DFT results

* CdHgTe$_{2}$ (11$\bar{2}$0) in No. 160, 9.4 Å thick layer: rSCAN calculated direct gap E$_{g}$,dir 1.173 eV
* β-gallium(II) sulfide in No. 194, two-dimensional crystal, 2-layer slab: PBE0@PBE calculated direct gap E$_{g}$,dir 3.931 eV; vs measured: bulk GaS (P63/mmc): smallest direct gap = 2.8 eV (298 K, approximate one-photon absorption edge)
* double perovskite Cs$_{2}$AgInF$_{6}$: PBE+D3 calculated direct gap E$_{g}$,dir 2.107 eV
* ZrTiO$_{4}$ (zirconium titanate) in No. 31: DFT-HSE06 calculated direct gap E$_{g}$,dir 5.079 eV; vs measured: ZrTiO4 (alloy, Pbcn): band gap = 3.65 eV (diffuse reflectance at room temperature)
* MgCdZn$_{2}$O$_{4}$ in No. 156: HSE06@PBE calculated direct gap E$_{g}$,dir 1.977 eV
* GeSiO4 in P-421m, (001) surface, 5.6 Å film: HSE06@PBE calculated direct gap E$_{g}$,dir 5.161 eV
* Mg6SeTe5 in P-3m1, (10-10) surface, 3.6 Å film: PBE0@PBE calculated direct gap E$_{g}$,dir 1.949 eV
* SnSe$_{2}$ (tin diselenide) in No. 122: PBE+D3(BJ) calculated direct gap E$_{g}$,dir 1.304 eV; vs measured: SnSe2 (CdI2 type, P-3m1): smallest direct gap = 1.62 eV (single crystal, 300 K, forbidden direct transitions, optical absorption edge)
* Ga$_{3}$PAsSb (11$\bar{2}$0) in No. 156, 4.0 Å thick layer: DFT-PBE calculated direct gap E$_{g}$,dir 1.697 eV
* Ga$_{3}$PAs$_{2}$ in No. 186: HSE06@PBE calculated direct gap E$_{g}$,dir 1.500 eV
* RhF$_{3}$ (rhodium trifluoride) in No. 167: DFT-PBEsol calculated direct gap E$_{g}$,dir 0.965 eV
* Li$_{2}$SnN$_{2}$ (10$\bar{1}$1) in No. 164, 10.1 Å thick layer: DFT-PBE calculated direct gap E$_{g}$,dir 1.466 eV
* GaB2As3 in Imm2, (100) surface, 7.2 Å film: DFT-r2SCAN calculated direct gap E$_{g}$,dir 0.697 eV
* zinc-blende GaAs in F-43m: HSE06@PBE calculated direct gap E$_{g}$,dir 1.127 eV; vs measured: band gap = 1.42 eV (zincblende, 298 K)
* InTe (indium monotelluride) in No. 194, two-dimensional crystal, 3-layer slab: HSE06@PBE calculated direct gap E$_{g}$,dir 1.296 eV; vs measured: InTe (P63/mmc): band gap = 1.8 eV (film, 2 layers, scanning tunnelling spectroscopy)
* rutile titanium dioxide (001), 7.4 Å thick layer: DFT-r2SCAN calculated direct gap E$_{g}$,dir 2.028 eV; vs measured: bulk TiO2 (rutile, P42/mnm): smallest direct gap = 3.2 eV
* MgSiO$_{3}$ (magnesium metasilicate), (001) surface slab, ~7 Å thick, outermost O replaced by S: WC calculated direct gap E$_{g}$,dir 1.714 eV
* Li$_{2}$ZrF$_{6}$ (lithium hexafluorozirconate) in No. 162, (10$\bar{1}$0) face, 8.6 Å thick layer: LAK calculated direct gap E$_{g}$,dir 7.581 eV
* TlAlPAs in No. 156: DFT-HSE06 calculated direct gap E$_{g}$,dir 0.396 eV
* Al$_{5}$PAs$_{3}$Sb (11$\bar{2}$0) in No. 160, 8.1 Å thick layer: DFT (LDA) calculated direct gap E$_{g}$,dir 1.257 eV
* In4TeSeS2 in Cm, sheet, 3 layers: HSE06@PBE calculated direct gap E$_{g}$,dir 1.447 eV
* MoSSe in P-3m1, sheet, 2 layers: DFT-PBE calculated direct gap E$_{g}$,dir 0.954 eV
* rocksalt magnesium sulfide (001), 7.8 Å thick layer: SCAN calculated direct gap E$_{g}$,dir 3.972 eV
* PbSiC$_{2}$ (11$\bar{2}$0) in No. 156, 6.8 Å thick layer: DFT-PBE (remark: doubtful: the gap is so narrow that the bands may be crossed or inverted) calculated direct gap E$_{g}$,dir 0.337 eV